Calculated properties

According to BLYP, GdNi (space group Cmcm) has a cell volume per atom of 21.6 Å³ per atom. Experiment gives it a volume of 20.66 Å³/atom (diffraction). At the OFR2 level, trigonal ZrSeS (space group P3m1, #156) shows a cell volume per atom of 24.1 Å³ per atom. According to vdW-DF2, cubic CoPt$_3$ (space group Pm$\bar{3}$m, #221) has a cell volume per atom of 16.3 Å³ per atom. Experimentally, it has a volume of 14.06 Å³/atom (diffraction). According to r2SCANh, CaMgSi (space group Pnma) has a cell volume per atom of 22.8 Å³ per atom. When it is measured, the volume is 22.93 Å³/atom (296 K, diffraction). At the DFT-PBEsol level, tetragonal dinickel boride (space group I4/mcm, #140) shows a cell volume per atom of 8.5 Å³ per atom. In the lab, it shows a volume of 8.82 Å³/atom (diffraction). At the optB86b-vdW level, rock-salt lead telluride (space group Fm$\bar{3}$m, #225) shows a cell volume per atom of 34.4 Å³ per atom. When it is measured, the volume is 33.36 Å³/atom (120 K, diffraction). According to RPBE, rhombohedral cesium germanium bromide (remark: it relaxed far from the starting structure) has a cell volume per atom of 50.2 Å³ per atom. According to B3LYP, Nd2Te3 (space group Pnma) has a cell volume per atom of 34.7 Å³ per atom. In experiments on it, the volume is 31.72 Å³/atom (153 K, diffraction). According to HSE06+D3, B1 chromium nitride has a cell volume per atom of 8.7 Å³ per atom. Measurements on it find a volume of 8.92 Å³/atom (diffraction). According to vdW-DF2, tetragonal Tl$_2$TeBr$_6$ (space group P4/mnc, #128) has a cell volume per atom of 36.9 Å³ per atom. As measured, Tl2TeBr6 (P4/mnc) has a volume of 33.10 Å³/atom (diffraction). According to SCAN, zincochromite (zinc chromite) has a cell volume per atom of 10.2 Å³ per atom. In experiments on ZnCr2O4 (Fd-3m), the volume is 10.32 Å³/atom (298 K, diffraction). According to DFT-PBEsol, orthorhombic PbBiO$_2$Cl (space group Cmcm, #63) has a cell volume per atom of 19.2 Å³ per atom. As measured, it has a volume of 19.49 Å³/atom (diffraction). At the vdW-DF2 level, hcp chromium monohydride shows a cell volume per atom of 7.1 Å³ per atom. According to B3LYP, BaMn2Sb2 (space group I4/mmm) has a cell volume per atom of 30.3 Å³ per atom. At the r2SCAN0 level, transjordanite (dinickel phosphide) shows a cell volume per atom of 10.7 Å³ per atom. Experimentally, it has a volume of 11.17 Å³/atom (diffraction). According to DFT-PBEsol, Cu2CoSnS4 (space group I-42m) has a cell volume per atom of 18.6 Å³ per atom. Experiment gives it a volume of 19.63 Å³/atom (diffraction). At the r2SCAN+D3 level, Y-211 (Y211) shows a cell volume per atom of 13.5 Å³ per atom. Experimentally, it has a volume of 13.67 Å³/atom (diffraction). According to BLYP, A15 V$_3$Sn has a cell volume per atom of 15.8 Å³ per atom. As measured, it has a volume of 15.44 Å³/atom (diffraction). At the rev-vdW-DF2 level, hexagonal Zn$_2$Mo$_3$O$_8$ (space group P6$_3$mc, #186) shows a cell volume per atom of 11.1 Å³ per atom. As measured, it has a volume of 11.06 Å³/atom (293 K, diffraction). According to PBE0, hexagonal VCo$_3$ (space group P6$_3$/mmc, #194) has a cell volume per atom of 12.6 Å³ per atom. In the lab, VCo3 (P6/mmm) shows a volume of 11.21 Å³/atom (diffraction). According to MS2, Heusler Mn2VGa (space group Fm-3m) has a cell volume per atom of 12.1 Å³ per atom. Experiment gives it a volume of 14.15 Å³/atom (diffraction). According to optB86b-vdW, orthorhombic Cs$_2$HgSn$_3$S$_8$ (space group P2$_1$2$_1$2$_1$, #19) has a cell volume per atom of 30.0 Å³ per atom. In the lab, it shows a volume of 30.25 Å³/atom (293 K, diffraction). At the revTPSS level, marcasite-type RuAs2 (space group Pnnm) shows a cell volume per atom of 16.6 Å³ per atom. In experiments on RuAs2 (Pnnm), the volume is 16.61 Å³/atom (diffraction). According to r2SCAN-L, orthorhombic thallium lead iodide (space group Cmcm, #63) has a cell volume per atom of 42.5 Å³ per atom. In experiments on it, the volume is 40.81 Å³/atom (diffraction).